Formula	Symmetry	Case	Functional	Remark	Result	observed
TiNb$_{3}$Ru	R3m, rhombohedral	-	r2SCAN meta-GGA	-	formation energy -0.21 eV/atom	-
Au$_{2}$InPd$_{2}$Sb	P$\bar{4}$m2, tetragonal	-	GGA-PBEsol	-	lowest optical phonon at the zone centre (negative if imaginary) 58.13 cm⁻¹	-
In4Al2AsSb5	P3m1	-1% biaxial strain in the (0001) plane	PET-OMat-S (machine-learned potential)	-	volume 32.7 Å³/atom	-
K2CuAuO4	Amm2	on the lattice of Rb2CuAuO4	HSE06 hybrid DFT	-	lowest optical phonon at the zone centre (negative if imaginary) 55.77 cm⁻¹	-
1T-titanium(IV) telluride	-	+1% uniaxial strain along [1-100]	HSE06+D3(BJ)	-	density of states within about 0.2 eV of the Fermi level 0.321 states/eV per atom; mean Fermi velocity 5.307 10⁵ m/s; energy relative to the unstrained cell 0.739 meV/atom; uniaxial stress, positive in tension 0.979 GPa	-
Ti$_{2}$InO	P6$_{3}$/mmc, hexagonal	-	HSE06 hybrid DFT	-	formation energy -1.32 eV/atom	-
ordered Ge$_{2.5}$Si$_{0.5}$N$_{4}$	F$\bar{4}$3m, cubic	-1.5% biaxial strain in the (111) plane	GGA-PBEsol	without LO-TO splitting	highest zone-center phonon 890 cm-1	-
MgMoN$_{2}$	P6$_{3}$/mmc, hexagonal	+2% uniaxial strain along [0001]	AM05	without LO-TO splitting	highest zone-center phonon 768 cm-1	-
ordered Mg$_{0.25}$Cd$_{0.75}$O	P$\bar{4}$m2, tetragonal	-	GGA-PBEsol	without LO-TO splitting	highest zone-center phonon 522 cm-1	-
NiAs-type NbS	P63/mmc	-3% biaxial strain in the (10-10) plane	DFT-LDA	-	volume 14.7 Å³/atom	unstrained NbS (P63/mmc): volume = 15.42 Å³/atom (diffraction)
TaRh$_{2}$Ni	P4/mmm, tetragonal	-	r2SCAN meta-GGA	-	density of states within about 0.2 eV of the Fermi level 0.822 states/eV per atom; mean Fermi velocity 2.774 10⁵ m/s	-
K$_{2}$ThCu$_{2}$S$_{4}$	C2/m, monoclinic	at 4.5 GPa	GGA-PBEsol	without LO-TO splitting	highest zone-center phonon 330 cm-1	-
VFeP	P6$_{3}$/mmc, hexagonal	-	HSE12	-	bulk modulus 262 GPa	-
CuPdAs	F$\bar{4}$3m, cubic	-	r2SCAN+rVV10	-	density of states within about 0.2 eV of the Fermi level 0.485 states/eV per atom; mean Fermi velocity 8.136 10⁵ m/s	-
Mg$_{2}$ScSn	P4/mmm, tetragonal	-	PET-OMat-S (machine-learned potential)	-	shear modulus (Hill average) 40.56 GPa; Young's modulus (Hill average) 96.88 GPa; elastic constant C11 102.5 GPa; elastic constant C12 40.57 GPa; elastic constant C13 23.85 GPa; elastic constant C33 95.87 GPa	-
MgAs2	P21/m	-	SCAN	-	density of states within about 0.2 eV of the Fermi level 0.147 states/eV per atom	-
CsGaH$_{2}$	Cmcm, orthorhombic	-	TM	-	hole mass (harmonic mean over directions) 0.238 m_e	-
LaYW$_{2}$N$_{6}$	Amm2, orthorhombic	-	HSE06 hybrid DFT	-	theoretical band gap 2.11 eV	-
ordered MgSiP$_{0.5}$Sb$_{0.5}$As	C2, monoclinic	-3% biaxial strain in the (001) plane	r2SCAN meta-GGA	doubtful	static dielectric constant 11.5	-
rubidium tantalate	Cmmm, orthorhombic	-	r2SCAN meta-GGA	-	theoretical smallest direct gap 3.160 eV	-
Pb3Sn2SeTe4	R-3m	+0.8% biaxial strain in the (11-20) plane	GGA-PBEsol	without LO-TO splitting	highest zone-center phonon 134 cm-1	-
CuAgN$_{2}$C$_{2}$O$_{2}$	C2/m, monoclinic	-	HSE06+D3	-	density 3.601 g/cm³; mean distance to the nearest neighbour 1.413 Å; lattice constant a 10.44 Å; lattice constant c 5.578 Å; β of the conventional cell 90.67 °; mean distance from Ag to its 2 nearest neighbours 2.274 Å	-
NaBiSeTe	R3m, rhombohedral	-	mBEEF	-	theoretical band gap 1.47 eV	-
Sn$_{2}$ZrSe$_{6}$	R$\bar{3}$, rhombohedral	-	r2SCAN+D3(BJ)	-	theoretical band gap 0.33 eV	-
Sn3Se4	Pbam	-	HISS	doubtful: it relaxed to a cell whose proportions differ from the given one's by over 8%	theoretical smallest direct gap 0.587 eV; shear modulus (Hill average) 14.57 GPa; Young's modulus (Hill average) 35.83 GPa; Poisson's ratio (Hill average) 0.230; longitudinal speed of sound in a polycrystal 2.785 km/s; transverse speed of sound in a polycrystal 1.649 km/s	-
In$_{2}$Ga$_{2}$BAs$_{5}$	I$\bar{4}$m2, tetragonal	+1.5% uniaxial strain along [110]	GAM	-	volume 24.7 Å³/atom	-
ordered Cd$_{0.5}$Zn$_{0.5}$S$_{0.5}$Se$_{0.5}$	P3m1, trigonal	-2.4% biaxial strain in the (0001) plane, other dimensions held	GGA-PBEsol	-	energy relative to the unstrained cell 12.51 meV/atom; mean in-plane stress, positive in tension -3.728 GPa	-
TaVNbRu	Imma, orthorhombic	-	r2SCAN meta-GGA	-	volume 15.6 Å³/atom	-
Fe$_{7}$Pd	R$\bar{3}$m, rhombohedral	-	DFT-LDA	-	magnetic moment 2.22 μB/atom	-
Nb3C2	C2/m	-	r2SCAN meta-GGA	-	theoretical band gap 0.00 eV	-
Cs$_{2}$Mg$_{2}$SnTe$_{4}$	C2/m, monoclinic	-	HSE06 hybrid DFT	-	formation energy -0.97 eV/atom	-
MgIn$_{2}$GeN$_{4}$	I$\bar{4}$2m, tetragonal	-	GGA-PBEsol	-	hole mass (harmonic mean over directions) 0.275 m_e; shear modulus (Hill average) 64.99 GPa; Young's modulus (Hill average) 169.3 GPa; elastic constant C11 202.0 GPa; elastic constant C12 110.4 GPa	-